Computed values

Task: estimate the PET-OMat-S (machine-learned potential) result for L12 NiFe3 (Pm-3m).
Answer: volume 10.4 Å³/atom

Task: estimate the GGA-PBE result for CaNaAsO4 (Pnma).
Answer: volume 14.8 Å³/atom
Experiment gives it a volume of 14.32 Å³/atom (173 K, diffraction).